Simulation summary

Compound & Symmetry & System & Method & Remark & Result & experimental value \\
\hline
Gd$_4$GaSbS$_9$ & Aea2 & - & LAK & - & atomic volume 23.5 Å^3/atom & volume = 22.16 Å³/atom (293 K, diffraction) \\
CoB & Pnma & - & r2SCAN+D4 & - & formation enthalpy -0.32 eV atom⁻¹ & - \\
Cs2AgInCl6 double perovskite & Fm-3m & - & BEEF-vdW & - & theoretical VBM–CBM gap 1.34 eV & - \\
tephroite (Mn$_2$SiO$_4$) & - & - & rVV10 & - & formation enthalpy -2.06 eV atom⁻¹ & formation enthalpy = -2.5622 eV/atom (298 K) \\
EuAuSb & P63/mmc & - & DFT (PBEsol) & - & longitudinal elastic wave velocity 3.10 km/s; shear-wave speed 1.70 km/s; Debye temperature θ$_D$ 190 K & - \\
LaPdBi & F-43m & - & PBE+D3 & - & lattice parameter along the a axis 6.862 angstrom & a = 6.82 Å \\
isoferroplatinum (FePt$_3$) & - & - & PBE+D3 & - & formation enthalpy -0.20 eV atom⁻¹ & formation enthalpy = -82.78 kJ/mol (high-temperature direct synthesis calorimetry) \\
C40 NbSi$_2$ & - & - & DFT-LDA & - & atomic volume 14.2 Å^3/atom & volume = 14.60 Å³/atom (diffraction) \\
Nb$_2$AlC MAX phase & - & - & r2SCAN+D4 & the same as without the splitting, since it is a metal in r²SCAN+D4 & maximum Gamma-point phonon wavenumber with the LO-TO correction 638 cm^-1 & - \\
rock-salt MnO & Fm$\bar{3}$m & - & DFT (r2SCAN) & - & cohesion energy 4.90 eV atom⁻¹ & cohesive energy = 915.1 kJ/mol (enthalpy of atomisation at 298 K) \\
HgIn2Te4 & I-42m & - & PBE0 & of the electrons alone, at long wavelengths & refractive index 2.93; refractive index anisotropy (Δn) 0.00529 & - \\
Zr$_2$Ga & I4/mcm & - & r2SCAN0 & - & lattice parameter along the a axis 6.705 angstrom; length of lattice vector c 5.419 angstrom & a = 6.712, c = 5.443 Å (CuAl2 type) \\
Mo & - & - & PET-OMAD, Reuss's bound at 300 K, on a structure that the potential relaxed and DFT didn't & - & B$_0$ 255 GPa & bulk modulus = 261 GPa (fiber) \\
Li$_3$NiCoMnO$_6$ & C2 & - & HSEsol & - & spin moment per Ni atom 1.66 μ_B; spin moment per Mn atom 2.60 μ_B & - \\
Laves phase CsBi$_2$ & Fd$\bar{3}$m & - & revTPSS & - & lattice parameter along the a axis 9.664 angstrom & a = 9.76 Å (C15 Cu2Mg type) \\
Cs2Sb & Pnma & on the r2SCAN+rVV10 structure & DD-r2SCANH with spin-orbit coupling & - & theoretical VBM–CBM gap 1.18 eV & - \\
Mg3Sb2 & P-3m1 & on the r2SCAN+rVV10 structure & B3LYP & - & theoretical direct gap E$_g$^dir 2.25 eV & - \\
rock-salt ThN & Fm-3m & - & PET-OMATPES (a learned potential that was trained on r2SCAN), at its own relaxed structure and not DFT's & - & atomic volume 17.3 Å^3/atom & volume = 17.01 Å³/atom (diffraction) \\
HoPt$_3$ & Pm$\bar{3}$m & - & DFT (r2SCAN) & - & atomic volume 16.9 Å^3/atom & volume = 16.71 Å³/atom (diffraction) \\
BaMnF$_4$ & Cmc2$_1$ & - & PBE+D3 & - & spin moment per Mn atom 4.09 μ_B & ordered moment = 4.8 μB (for Mn, neutron diffraction) \\
K$_2$Mo$_3$O$_{10}$ & C2/c & - & r2SCAN+rVV10 & - & cohesion energy 5.44 eV atom⁻¹ & - \\
szomolnokite (FeSO$_4$·H$_2$O) & C2/c & - & DFT (PBE) & - & C33 62.4 GPa; C44 22.4 GPa; C66 29.4 GPa & - \\
perovskite KZnF$_3$ & - & - & DFT (PBE) & of the electrons alone, at long wavelengths & refractive index 1.54; refractive index anisotropy (Δn) 0.000 & refractive index = 1.53 (at 589 nm) \\
TiMn2 & P63/mmc & - & r2SCAN0 & in its own antiferromagnetic order & magnetization M 0.00 Bohr magnetons per atom & - \\
Na$_2$SrGeS$_4$ & R3c & - & revTPSS & - & formation enthalpy -1.27 eV atom⁻¹ & - \\
ilmenite FeTiO3 & R-3 & - & r2SCAN+rVV10 & - & polycrystalline shear modulus G 74.5 GPa; orientation-averaged Young's modulus 200 GPa; polycrystalline Poisson's ratio ν 0.339; C11 347 GPa; C12 167 GPa; C13 148 GPa & - \\
1T-PtS2 & P-3m1 & - & r2SCAN+D3 & - & theoretical direct gap E$_g$^dir 1.03 eV & - \\
monoclinic MoO$_2$ & - & - & r2SCAN+rVV10 & - & lattice parameter along the a axis 5.520 angstrom; b-axis lattice constant 4.867 angstrom; length of lattice vector c 5.622 angstrom; angle between the a and c axes 120.15 deg & a = 5.61, b = 4.85, c = 5.62 Å (monoclinic MoO2, powder, P21/c setting, XRD Rietveld refinement, on the paper's own axes) \\
beta-FeSO$_4$ & - & - & r2SCAN+rVV10 & in its own antiferromagnetic order & magnetization M 0.00 Bohr magnetons per atom & - \\
orthorhombic ZnAs & - & - & OFR2 & - & atomic volume 19.0 Å^3/atom & volume = 19.49 Å³/atom (300 K, diffraction) \\
Bi$_4$Ge$_3$O$_{12}$ & I$\bar{4}$3d & - & revPBE & - & high-frequency relative permittivity 4.40 & electronic permittivity = 4.33 (at room temperature, by infrared reflectivity, on a single crystal) \\
RbBO2 & R-3c & - & r2SCANh & - & theoretical VBM–CBM gap 5.42 eV & - \\